We ran DFT-HSE06 on Ca4YO(BO3)3 (Cm) and found that its calculated band-gap energy is 6.2 eV.
When CuC₃H₆S₃I (P1̄) is calculated with r2SCAN+rVV10, the calculated band-gap energy is 1.3 eV.
We ran DFT-HSE06 on SrEuZnN₂ (I4mm) and found that its calculated band-gap energy is 0.3 eV.
We ran DFT-HSE06 on CsLiPuCl₄ (P2₁/m) and found that its calculated band-gap energy is 1.3 eV.
We ran r2SCAN+rVV10 on TlSrSmBr₆ (P3̄1c) (remark: 4f levels left out) and found that its calculated band-gap energy is 3.9 eV.
We ran DFT-HSE06 on C16H15FN4O (P-1) and found that its calculated band-gap energy is 3.5 eV.
When CaWBO5 (C2/c) is calculated with DFT-HSE06, the calculated band-gap energy is 1.2 eV.
We ran DFT-HSE06 on PbTi₂O₆ (C2/m) and found that its calculated band-gap energy is 2.2 eV.
We ran r2SCAN+rVV10 on BaLaAs2Se6 (P21/c) and found that its calculated band-gap energy is 1.3 eV.
When TlSrMoF6 (P-31c) is calculated with r2SCAN+U, the calculated band-gap energy is 3.9 eV.
When ZrTiNi₄ (F4̄3m) is calculated with DFT-r2SCAN, the calculated band-gap energy is 0.0 eV.
We ran DFT-HSE06 on CoC₄O₄·6H₂O (P2₁/c) and found that its calculated band-gap energy is 3.9 eV.
When GdPd₅As (P4/mmm) is calculated with DFT-HSE06, the calculated band-gap energy is 0.0 eV.
When Na₂SrPuF₈ (I4̄m2) is calculated with DFT-HSE06, the calculated band-gap energy is 3.9 eV.
We ran DFT-HSE06 on pyrite-type PdS₂ and found that its calculated band-gap energy is 0.0 eV. Measurements on PdS2 (Pbca) find a band gap of 0.7 eV.
We ran DFT-r2SCAN on TaRhIr (P63/mmc) and found that its calculated band-gap energy is 0.0 eV.